DFT results

tetragonal PbTiO3 in P4mm, (001) in-plane biaxial strain of +2%, no out-of-plane cell relaxation by GW (G0W0 from PBE) => theoretical smallest direct gap 3.853 eV
rhombohedral ordered Li0.5Na0.5Cl in R-3m, pressure: 9 GPa by HSE06+SOC => theoretical band gap 8.0 eV
trigonal InGa4AlN6 in P3m1 by DFT-PBEsol => mean electron effective mass 0.17 electron masses
trigonal ordered Cd0.5Zn0.5S0.5Se0.5 in P3m1 by Stillinger-Weber (force field) => volume 24 Å³ per atom
alpha-Si3N4, +3.6% [0001]/[1-100] shear strain by DFT-PBEsol => mean electron effective mass 0.68 electron masses [observed: Si3N4 (amorphous): electron mass 0.5 m_e (film, approximate value)]
trigonal PtNiCu3 in P3m1 by DFT-PBE (remark: doubtful: it includes the strain energy of another functional's geometry) => formation energy 0.2 eV per atom
orthorhombic RuAsP in Pmn21, uniaxially strained by -2.25% along [001], zero transverse strain by PET-MAD-S 1.6+D3(BJ) (machine-learned potential) (remark: without LO-TO splitting) => highest zone-center phonon frequency 459 cm⁻¹
tetragonal LiLaRu2O6 in P4/mmm by DFT-PBE => lattice constant a 3.960 Å, lattice constant c 7.706 Å, density 6.102 g/cm³, mean distance to the nearest neighbour 2.098 Å, shortest distance from La to its first shell of neighbours 2.635 Å, longest distance from La to its first shell of neighbours 2.800 Å
tetragonal ordered Hf0.5Ti0.5N in P4/mmm, uniaxially strained by +1.6% along [110], zero transverse strain by DFT-PBE => density of states within about 0.2 eV of the Fermi level 0.418 states/eV per atom, mean Fermi velocity 7.264 10⁵ m/s, energy relative to the unstrained cell 4.720 meV/atom, uniaxial stress, positive in tension 8.530 GPa
monoclinic CaLa2SnO6 in P21/c by DFT-PBEsol => formation energy -3.0 eV per atom
RuVO4 in P21/c, -1% biaxial strain in the (001) plane by DFT-PBEsol => density of states within about 0.4 eV of the Fermi level 0.842 states/eV per atom, energy relative to the unstrained cell 3.000 meV/atom, mean in-plane stress, positive in tension -4.948 GPa
rhombohedral TiInO3 in R3c by DFT-PBEsol => lattice constant a 5.449 Å, lattice constant c 13.18 Å, density 6.194 g/cm³, mean distance to the nearest neighbour 2.001 Å
fluorite-type MgF2, uniaxially strained by -3% along [110], zero transverse strain by DFT-PBE (remark: without LO-TO splitting) => highest zone-center phonon frequency 412 cm⁻¹ [observed: unstrained MgF2 (rutile, P42/mnm): highest zone-centre phonon 511.2 cm⁻¹ (single crystal, 300 K, Raman spectroscopy)]
PtAgCu4 in Pm, -0.5% biaxial strain in the (001) plane by MACE-MPA-0 (machine-learned potential) => volume 14 Å³ per atom
MnAl3 in Pm-3m by BLYP => lowest optical phonon at the zone centre (negative if imaginary) 158.3 cm⁻¹
orthorhombic NaOH in Pbcm by MACE-MPA-0 (machine-learned potential) => volume 10 Å³ per atom [observed: NaOH (P21/m): volume 10.98 Å³/atom (diffraction)]
monoclinic ordered In0.5Al0.5P0.5As0.5 in Pm, uniaxially strained by +3% along [010], zero transverse strain by DFT (r2SCAN) => theoretical band gap 1.3 eV
hexagonal WTiSe4 in P-6m2 by PET-OMat-S (machine-learned potential) (remark: doubtful: it includes the strain energy of another functional's geometry) => formation energy -0.8 eV per atom
trigonal ordered MoSe0.5Te1.5 in P3m1, (0001) in-plane biaxial strain of -0.75% by rev-vdW-DF2 => mean electron effective mass 0.48 electron masses
tetragonal Cu2NiPbS4 in I-4, -0.8% uniaxial deformation along [001] by DFT-PBEsol => lattice constant a 5.439 Å, lattice constant c 10.32 Å, density 5.671 g/cm³, mean distance to the nearest neighbour 2.252 Å, shortest distance from S to its first shell of neighbours 2.171 Å, longest distance from S to its first shell of neighbours 2.265 Å
TiSnS2Se2, 2D sheet by PET-MAD-S 1.6 (machine-learned potential) => formation energy -0.9 eV per atom
hexagonal ZrVS4 in P-6m2 by DFT-PBE => net magnetic moment 0.1 μB per atom
tetragonal PtAl2 in I4/mmm, (001) in-plane biaxial strain of -1% by DFT-PBE (remark: without LO-TO splitting) => highest zone-center phonon frequency 423 cm⁻¹
tetragonal Pb2TiSnO6 in I4/mmm by DFT-PBEsol => volume 13 Å³ per atom
orthorhombic Ni3Cu3Sn2 in Amm2 by DFT-PBE => lattice constant a 4.308 Å, lattice constant b 5.450 Å, lattice constant c 9.358 Å, density 9.133 g/cm³, mean distance to the nearest neighbour 2.583 Å, shortest distance from Ni to its first shell of neighbours 2.575 Å
wurtzite AlN, +2% uniaxial deformation along [0001] by GLLB-SC => hole mass (harmonic mean over directions) 0.803 m_e
monoclinic ordered Sn0.5Ge0.4Si0.1 in Cm, +1% uniaxial deformation along [010] by PET-OMat-S (machine-learned potential) => energy relative to the unstrained cell 0.621 meV/atom, uniaxial stress, positive in tension 0.683 GPa
B2 HfRu in Pm-3m by DFT-PBE => density 13.55 g/cm³, mean distance to the nearest neighbour 2.813 Å, lattice constant a 3.248 Å, mean distance from the Hf site to its 8 nearest neighbours 2.813 Å [observed: a = 3.225 Å (diffraction)]
Sr2Hf7O16 in R-3, -2.25% biaxial strain in the (0001) plane by DFT-PBE => energy relative to the unstrained cell 14.66 meV/atom, mean in-plane stress, positive in tension -8.201 GPa
monoclinic NiPS3 in C2/m by hybrid DFT (HSE06) (remark: not the ground state) => net magnetic moment 0.4 μB per atom
trigonal CdSiMoO6 in P312, uniaxially strained by +3.6% along [1-100], zero transverse strain by HSE06@PBE => theoretical band gap 3.5 eV
trigonal ordered Mg0.5Zn0.5O in P-3m1, -1.2% uniaxial deformation along [11-20] by HSE06@PBE => theoretical smallest direct gap 3.775 eV [observed: Mg0.5Zn0.5O (alloy, P63mc): band gap 4.5 eV (film)]